DFT results

Task: estimate the r2SCAN+rVV10 result for tetragonal Pb4SeSTe2 (#123).
Answer: V/N 31 Å³/atom

Q: What does DFT (PBEsol) give for ZnMgO$_{2}$ (R$\bar{3}$m) (-3% strain along the [0001] axis, no transverse cell relaxation)?
A: The avg. NN distance r$_{NN}$ is 2.091 Å, the smallest first-neighbour distance of oxygen is 2.081 Å and the maximum first-shell bond length around oxygen is 2.119 Å.

Q: What does DFT-LDA give for PbCdO$_{2}$ (P4/mmm)?
A: The calculated E$_{g}$ is 0.0 eV.

Task: estimate the DFT-LDA result for HgZnSeTe (Pmm2) (+3% biaxial strain parallel to (001)).
Answer: V/N 28 Å³/atom

Q: What does r2SCAN meta-GGA give for tantalum carbide (P6$_{3}$mc) (starting from P63mc structure 2) (remark: doubtful: it includes the strain energy of another functional's geometry)?
A: The enthalpy of formation is -0.2 eV per atom.
Experimentally, TaC (rock-salt, Fm-3m) has a formation enthalpy of -144.8 kJ/mol (298 K).

Task: estimate the DFT (PBE) result for SnBa$_{2}$ (Pnma).
Answer: V/N 45 Å³/atom

Task: estimate the PET-MAD-S 1.6 (machine-learned potential) result for rubidium tetrafluoroaluminate (Pmmn).
Answer: V/N 14 Å³/atom
Experimentally, RbAlF4 (Pmmn) has a volume of 13.51 Å³/atom (diffraction).

Q: What does MACE-MPA-0 (machine-learned potential) give for M'-yttrium tantalate (-2.25% biaxial strain parallel to (001))?
A: The V/N is 12 Å³/atom.
Measurements on unstrained YTaO4 (P2/c) find a volume of 12.22 Å³/atom (diffraction).